Task: estimate the r2SCAN result for HgZn(SeCN)4 (space group I-4).
Answer: V/N 22.2 Å3/atom
When it is measured, the volume is 21.32 Å³/atom (293 K, diffraction).

Q: What does PBE give for AgZnPS4 (space group I-4)?
A: The D$_{calc}$ is 3.45 g/cc, the signed distance to the hull of all other phases (positive above) is -8 meV atom⁻¹ and the cohesive energy per atom is 3.14 eV atom⁻¹.
As measured, AgZnPS4 (orthorhombic, Pna21) has a density of 3.829 g/cm³ (calculated from X-ray cell).

Q: What does r²SCAN+rVV10 give for InNbF$_{6}$ (space group P4$_{2}$/mcm, tetragonal)?
A: The D$_{calc}$ is 3.85 g/cc, the signed distance to the hull of all other phases (positive above) is 17 meV atom⁻¹ and the cohesive energy per atom is 4.86 eV atom⁻¹.

Q: What does HSE06 give for PtSnS (space group Pca2$_{1}$, orthorhombic)?
A: The calculated bandgap energy is 1.06 eV.

Task: estimate the r2SCAN result for SrMg$_{6}$Si$_{4}$ (space group R-3c, rhombohedral).
Answer: formation energy per atom -0.05 eV atom⁻¹

Q: What does r2SCAN give for TlNbO$_{3}$ (space group C2/c, monoclinic)?
A: The average effective mass of the heavier carrier is 1.43 m_0.

Task: estimate the r2SCAN result for Sm$_{3}$NbO$_{7}$ (space group Ama2, orthorhombic).
Answer: maximum electromechanical coupling coefficient k_t² 27.0 %, maximum longitudinal piezoelectric coefficient d$_{33}$ 36.0 pC/N, largest e$_{33}$ over all crystal orientations 4.19 C/m2, maximum e$_{31}$,f 2.19 C/m2, highest longitudinal piezoelectric g constant 75.7 mV m/N and (e$_{31}$,f²/ε)_max 11.7 GPa

Q: What does G0W0 with spin-orbit coupling give for ordered Cs$_{0.5}$Rb$_{0.25}$K$_{0.25}$I (space group P4/mmm, tetragonal)?
A: The calculated bandgap energy is 5.86 eV.

Task: estimate the r2SCAN result for Zr$_{3}$AlH (space group Pm-3m, cubic).
Answer: D$_{calc}$ 5.85 g/cc, signed distance to the hull of all other phases (positive above) 17 meV atom⁻¹, cohesive energy per atom 5.02 eV atom⁻¹ and DOS at the Fermi level 0.63 per eV per atom

Q: What does r2SCAN give for Cu$_{3}$Al (space group Pmmn, orthorhombic)?
A: The D$_{calc}$ is 7.50 g/cc, the signed distance to the hull of all other phases (positive above) is -2 meV atom⁻¹, the cohesive energy per atom is 4.02 eV atom⁻¹ and the DOS at the Fermi level is 0.32 per eV per atom.

Task: estimate the vdW-DF3-opt2 result for Cu2H (space group P-3m1).
Answer: net magnetization 0.00 μB/atom

Task: estimate the r2SCAN result for Li$_{2}$V$_{8}$Au$_{3}$H$_{7}$ (space group I-4m2, tetragonal).
Answer: D$_{calc}$ 8.30 g/cc, signed distance to the hull of all other phases (positive above) 123 meV atom⁻¹, cohesive energy per atom 3.54 eV atom⁻¹ and DOS at the Fermi level 0.42 per eV per atom

Task: estimate the r2SCAN result for ScPd$_{3}$H (space group Pm-3m, cubic).
Answer: bulk resistivity at room temperature 29.8 μΩ·cm

Q: What does r²SCAN+rVV10 give for Hf$_{5}$Si$_{3}$N (space group Cmcm, orthorhombic)?
A: The D$_{calc}$ is 11.29 g/cc, the signed distance to the hull of all other phases (positive above) is 99 meV atom⁻¹, the cohesive energy per atom is 6.89 eV atom⁻¹ and the DOS at the Fermi level is 0.29 per eV per atom.

Task: estimate the HSE06, of the electrons alone, at long wavelengths result for Li$_{2}$Ti$_{6}$O$_{13}$ (space group C2/m, monoclinic).
Answer: refractive index anisotropy (Δn) 0.223 and index of refraction 2.045

Q: What does r2SCAN give for CaTe$_{4}$O$_{12}$ (space group Im-3, cubic) (spin polarization neglected)?
A: The D$_{calc}$ is 5.46 g/cc, the cohesive energy per atom is 3.84 eV atom⁻¹ and the DOS at the Fermi level is 0.095 per eV per atom.

Q: What does r²SCAN, from the Fermi surface give for W$_{2}$Os$_{2}$Al$_{11}$ (space group P-1, triclinic)?
A: The mean intraband plasma frequency is 1.71 eV.

Q: What does r2SCAN give for Al$_{4}$Sb$_{2}$O$_{9}$ (space group P-3, trigonal)?
A: The net magnetization is 0.00 μB/atom.

Task: estimate the r2SCAN result for RbCu$_{2}$TaS$_{4}$ (space group Pma2, orthorhombic).
Answer: formation energy per atom -1.01 eV atom⁻¹

Q: What does r2SCAN give for CdHfF$_{6}$ (space group R-3, rhombohedral)?
A: The ε$_{s}$ is 6.0.

Q: What does PBEsol give for BaZnSn (space group P6$_{3}$/mmc, hexagonal)?
A: The ρ$_{ph}$(300 K) along the most conductive axis is 51.20 μΩ·cm and the ratio of the largest to the smallest principal resistivity is 3.94.

Task: estimate the PBE result for CuGaSbI (space group R3m, rhombohedral).
Answer: V/N 29.7 Å3/atom

Q: What does vdW-DF3-opt2 give for Bi2SnI2 (space group R-3m)?
A: The formation energy per atom is -0.26 eV atom⁻¹.

Q: What does r2SCAN give for MgB2O4 (space group I-4)?
A: The net magnetization is 0.00 μB/atom.

Q: What does r2SCAN give for LiCuHfS3 (space group Cmc21)?
A: The formation energy per atom is -1.31 eV atom⁻¹.

Task: estimate the PBEsol, harmonic result for CsAc$_{2}$CuSeS$_{3}$ (space group Cmcm, orthorhombic) (element: Cu).
Answer: lowest Γ-point optical phonon frequency (PBEsol, negative if imaginary) 34 cm^-1, PBEsol maximum zone-center phonon frequency without the nonanalytic term 323 cm^-1, lowest phonon frequency at cell-doubling q-points (PBEsol, negative if imaginary) 21 cm^-1, PBEsol minimum phonon frequency ω$_{min}$ (negative if imaginary, otherwise set to 0) 0 cm^-1, ω$_{max}$ (PBEsol phonons) 330 cm^-1 and average phonon wavenumber in GGA-PBEsol 135 cm^-1

Task: estimate the r2SCAN result for La$_{4}$BiO$_{4}$(SO$_{4}$)(OH)S$_{2}$ (space group P2$_{1}$/c, monoclinic).
Answer: calculated bandgap energy 1.15 eV

Task: estimate the QSGW with the vertex result for T2-MgAl$_{2}$C$_{2}$.
Answer: vertex-corrected QSGW band gap 2.93 eV and minimum vertical gap E$_{g}$,dir at the vertex-corrected QSGW level 4.20 eV

Q: What does r²SCAN, of the electrons alone, at long wavelengths give for CsTaB$_{2}$O$_{6}$ (space group Cm, monoclinic)?
A: The index of refraction is 1.796 and the refractive index anisotropy (Δn) is 0.033.

Q: What does r2SCAN give for marcasite-type RuP$_{2}$?
A: The high-frequency relative permittivity is 17.41, the minimum optical vibrational frequency is 198 cm^-1, the highest Γ-point phonon frequency including LO–TO splitting is 507 cm^-1, the highest principal index of refraction is 4.36 and the average Born effective charge of Ru is -5.84 e.

Q: What does HSE06, intrinsic part, bands filled at 300 K give for Pt$_{3}$HgZn$_{2}$ (space group P4/mmm, tetragonal)?
A: The σ$_{SH}$ (HSE06) is 450 ħ/e S/cm and the SHC for spin along the spin-current direction (HSE06) is 40 ħ/e S/cm.

Q: What does r2SCAN give for Lu$_{5}$YNiCu$_{3}$ (space group P4mm, tetragonal)?
A: The V/N is 21.1 Å3/atom.